Simulation summary

| Compound | Space group | Case | Theory | Remark | Mean atomic volume [Å^3/atom] | measured |
|---|---|---|---|---|---|---|
| ordered AlP$_{0.5}$Sb$_{0.5}$ | R3m, No. 160 | - | r2SCAN | - | 24.8 | - |
| Ca$_{4}$LaYN$_{4}$ | P2/m, No. 10 | - | r2SCAN | - | 21.2 | - |
| MgYNiCu | F$\bar{4}$3m, No. 216 | - | MACE-MPA-0 (machine-learned potential) | - | 18.0 | - |
| Ni4Mg2In5Sn | P-42m | - | LDA | - | 18.5 | - |
| BaGeAs$_{2}$O$_{8}$ | C2/m, No. 12 | -3% biaxial strain in the (001) plane | PET-MAD-S 1.6 (machine-learned potential) | - | 13.4 | - |
| ScAlPAs | R3m | +1% biaxial strain in the (11-20) plane | MS-B86bl | - | 25.4 | - |
| Rh$_{4}$Cu | I4/m, No. 87 | - | PET-MAD-S 1.6 (machine-learned potential) | - | 13.3 | - |
| MgCd4O5 | I4/m | -2% biaxial strain in the (100) plane | PBEsol | - | 12.1 | - |
| CdI2-type VI2 | P-3m1 | +1.5% uniaxial strain along [1-100] | LDA | - | 30.0 | - |
| ordered Sn$_{0.5}$Ge$_{0.5}$Se | Cm, No. 8 | - | LDA | - | 28.0 | - |
| MgMoRu$_{2}$ | P4/mmm, No. 123 | - | r2SCAN | - | 14.8 | - |
| NaAg$_{4}$Cl$_{5}$ | I4/mmm, No. 139 | -0.75% uniaxial strain along [001] | r²SCAN+D4 | - | 21.1 | - |
| SrMg$_{2}$Se$_{3}$ | Immm, No. 71 | - | SG4 | - | 23.4 | - |
| VWRhPt | Pmmm | - | HSE12 | - | 14.1 | - |
| RuPtO$_{4}$ | Cmmm, No. 65 | +1.2% biaxial strain in the (001) plane | MS1 | - | 10.9 | - |
| AgGaSe$_{2}$O$_{8}$ | C2/m, No. 12 | -1% biaxial strain in the (001) plane | PBEsol | - | 13.3 | - |
| SrRhFeB$_{2}$ | I$\bar{4}$m2, No. 119 | - | HISS | doubtful: a missing or small moment may come from starting with too little spin, or none | 15.3 | - |
| CoSn$_{2}$ (cobalt distannide) | I4/mcm, No. 140 | -1.2% uniaxial strain along [100] | HSE06 | - | 17.6 | unstrained CoSn2 (I4/mcm): volume 18.42 Å³/atom (diffraction) |
| IrPdGe$_{4}$ | P4/mmm, No. 123 | - | PBEsol | - | 17.4 | - |
| NbTi$_{3}$C$_{2}$Si$_{2}$ | Pmm2, No. 25 | - | SevenNet-l3i5 (machine-learned potential) | - | 13.6 | - |
| Mo$_{3}$Au$_{2}$ | I4/mmm, No. 139 | - | r2SCAN | - | 16.4 | - |
| rocksalt magnesium selenide | Fm$\bar{3}$m, No. 225 | - | PBEsol+D3 | - | 20.2 | - |
| SnSi3 | Cm | - | r2SCAN | - | 23.4 | - |
| In$_{2}$AlPSb$_{2}$ | Cm, No. 8 | at 4 GPa | LDA | - | 27.0 | - |